[DFT (r2SCAN)] scandium iridium boride ScIr3B2 (space group P6/mmm, hexagonal): magnetization M = 0.00 μ_B/atom
[DFT (r2SCAN)] AuZn intermetallic (space group P2/m, monoclinic): absorptive part ε2 of the interband dielectric function averaged from 800 to 2500 nm = 12
[DFT (r2SCAN)] YNi4Rh2 intermetallic (space group I4/mmm, tetragonal): EFG Vzz (Rh) = 3.08 ×10²¹ V/m², EFG asymmetry (Rh) = 0.00
[r2SCAN+rVV10] barium vanadium phosphide BaVP (space group P4/nmm, tetragonal): D(EF) = 0.17 per eV per atom
[hybrid DFT (HSE06)] silver copper sulfide (AgCuS) (space group Cmcm, orthorhombic): calculated min. direct gap = 1.02 eV, calculated band gap including spin-orbit coupling = 1.02 eV; vs experiment: AgCuS (room-temperature orthorhombic (beta), Cmc21): band gap = 0.9 eV (optical diffuse reflectance)
[r2SCAN shifted to the HSE06 gap] KBiP4O12 (space group P21/c, monoclinic): static refractive index n(0) = 1.68, optical dielectric constant = 2.81, refractive index at 589 nm = 1.69, optical birefringence (λ → ∞) = 0.014, 589 nm birefringence = 0.016, Abbe no. = 53
[r2SCAN+rVV10] La5Sb2NSe (space group P4/mmm): lanthanum 5d density of states at the Fermi energy per eV per lanthanum atom = 1.12, lanthanum 4f density of states at the Fermi energy per eV per lanthanum atom = 0.13, antimony 5s density of states at the Fermi energy per eV per antimony atom = 0.005, antimony 5p density of states at the Fermi energy per eV per antimony atom = 0.084, nitrogen 2p density of states at the Fermi energy per eV per nitrogen atom = 0.056, selenium 4p density of states at the Fermi energy per eV per selenium atom = 0.038
[r2SCAN with spin–orbit coupling] C8H14N2O5 (space group Cc, monoclinic): spin-splitting energy ΔE (VB) = 0.00 meV, conduction-band spin splitting Δc = 0.00 meV
[hybrid DFT (HSE06)] potassium technetium phosphide KTcP (space group P4/nmm, tetragonal): calculated band gap Eg = 0.00 eV
[r2SCAN+rVV10] cesium lithium indium bromide Cs2LiInBr6 (space group R-3m, rhombohedral): electron effective mass = 0.68 m₀
[hybrid DFT (HSE06)] BaGeSe2 (space group Pmc21, orthorhombic): calculated band gap Eg = 1.32 eV
[r2SCAN+U] sodium silver plutonium iodide Na2AgPuI6 (space group R3, rhombohedral): distance between the nearest silver and iodine atoms = 3.01 Å, distance between the nearest plutonium and iodine atoms = 3.11 Å, distance between the nearest sodium and iodine atoms = 3.15 Å